Computed values

rev-vdW-DF2 predicts that TiTaW2 [Cmm2] has a volume of 16.5 Å3/atom.
PET-OMAD-S (machine-learned potential) gives TlCu2Se2 [I4/mmm] a heat of formation of -0.24 eV per atom. In the lab, it shows a formation enthalpy of -118.6 kJ/mol (298 K, EMF of cells with a Cu+ solid electrolyte).
PBEsol predicts that tetragonal ZrO2 (external pressure of 7.5 GPa) (remark: without LO-TO splitting) has a highest optical phonon frequency at Γ of 675 1/cm. When ZrO2 (tetragonal, P42/nmc) at ambient pressure is measured, the highest zone-centre phonon is 648 cm⁻¹ (powder, Raman spectroscopy).
MACE-MPA-0+D3(BJ) (machine-learned potential) predicts that rocksalt CdS [Fm-3m, cubic] has a total energy per atom referenced to the wurtzite (B4) structure of 49.35 meV/atom.